First-principles data

Calculations on NbTaAl2S8 (C2) with HSE06@PBE yield a computed minimum vertical band gap of 2.661 eV.
With HSE, we obtain for AlGaO3 (R3c) a computed minimum vertical band gap of 5.867 eV. In the lab, AlGaO3 (alloy, R-3c) shows a band gap of 6.45 eV (film, XPS energy-loss onset).
Calculations on AuNaO (Cmme) with PBE+D4 yield a computed minimum vertical band gap of 1.737 eV.
Calculations on As2O3 (P-3m1) with HSE06@PBE yield a computed minimum vertical band gap of 2.550 eV. As measured, As2O3 (monoclinic, P21/c) has a band gap of 4.0 eV.
With PBE0@PBE, we obtain for an atomically thin sheet of InTe a computed minimum vertical band gap of 2.588 eV.
With GGA-PBEsol, we obtain for B6N5P (Cm) a computed minimum vertical band gap of 1.918 eV.
Calculations on AlGaIn2O6 (R3) with GW (G0W0 from PBE) yield a computed minimum vertical band gap of 3.739 eV.
With DFT-LDA, we obtain for Ta2LiKO6 (R3) (+1.5% biaxial strain in the (0001) plane, other dimensions held) a computed minimum vertical band gap of 2.500 eV.
Calculations on In8Te3Se3S2 (P3m1) with HSE06@PBE yield a computed minimum vertical band gap of 0.599 eV.
Calculations on berlinite (AlPO4) (at 5 GPa) with r2SCANh yield a computed minimum vertical band gap of 7.747 eV.
Calculations on CdAs2O6 (P-31m) with GGA-PBE yield a computed minimum vertical band gap of 2.532 eV.
Calculations on AlGa3P2As2 (R3m) with GGA-PBE yield a computed minimum vertical band gap of 0.955 eV.
Calculations on GeSi11 (Cm) (-2.4% biaxial strain in the (001) plane, other dimensions held) with GGA-PBEsol (remark: doubtful: the gap is so narrow that the bands may be crossed or inverted) yield a computed minimum vertical band gap of 0.566 eV.
Calculations on 2H-SiC (P63mc) (+2% biaxial strain in the (11-20) plane) with GGA-PBEsol yield a computed minimum vertical band gap of 3.820 eV. In the lab, unstrained SiC (cubic, F-43m) shows a smallest direct gap of 6.0 eV (300 K).
Calculations on Zn4SbB3O10 (Cm) with HSE06@PBE yield a computed minimum vertical band gap of 4.267 eV.
With HSE06@PBE, we obtain for beta-InSe (-1.5% biaxial strain in the (0001) plane) a computed minimum vertical band gap of 1.268 eV. In experiments on unstrained InSe (P63/mmc), the band gap is 1.34 eV (12 K, photoluminescence).
With HSE, we obtain for a sheet of SnSSe a computed minimum vertical band gap of 2.226 eV.
Calculations on InSc3N4 (Cmmm) (+1% uniaxial strain along [001]) with HSEsol yield a computed minimum vertical band gap of 1.777 eV.
With HSE, we obtain for Ti2N2ClBr (Pmm2) (-1.5% biaxial strain in the (001) plane) a computed minimum vertical band gap of 1.627 eV.
Calculations on ZrSrO3 (Imma) (+3.6% shear strain between [010] and [001]) with HSE06@PBE yield a computed minimum vertical band gap of 5.612 eV.
With GW (G0W0 from PBE), we obtain for Al2Ga4P5As (Cm) (-1% biaxial strain in the (001) plane) a computed minimum vertical band gap of 2.213 eV.
Calculations on ScGe2SbTe5 (P3m1) with r²SCAN yield a computed minimum vertical band gap of 0.412 eV.
With GGA-PBE, we obtain for TiZrPb2O6 (P4mm) (+1.2% biaxial strain in the (001) plane) a computed minimum vertical band gap of 1.868 eV.
With GLLB-SC, we obtain for Ga5P2As3 (Cm) a computed minimum vertical band gap of 1.735 eV. As measured, GaAs0.6P0.4 (alloy, F-43m) has a band gap of 1.91 eV (300 K).
Calculations on GeSi5 (P3m1) (-1% biaxial strain in the (0001) plane) with optB86b-vdW yield a computed minimum vertical band gap of 0.891 eV.
With B3LYP, we obtain for SiS2 (P42/nmc) a computed minimum vertical band gap of 3.427 eV.
Calculations on 2H-InCuO2 (+2.4% biaxial strain in the (0001) plane) with HSE yield a computed minimum vertical band gap of 2.324 eV.
Calculations on NbNaO3 (R3m) with GGA-PBEsol yield a computed minimum vertical band gap of 3.229 eV. Measurements on NbNaO3 (Pbcm) find a smallest direct gap of 4.45 eV (295 K, spectroscopic ellipsometry).
Calculations on CdS (P63/mmc) (-1% uniaxial strain along [11-20]) with HSE06@PBE yield a computed minimum vertical band gap of 1.626 eV. Measurements on unstrained CdS (P63mc) find a band gap of 2.42 eV.
Calculations on an atomically thin sheet of GeS with GGA-PBEsol yield a computed minimum vertical band gap of 1.414 eV.
Calculations on α-NaS (P-62m) with HSE06@PBE yield a computed minimum vertical band gap of 2.783 eV.
Calculations on an atomically thin sheet of Zr2Se3Te with GGA-PBEsol yield a computed minimum vertical band gap of 0.336 eV.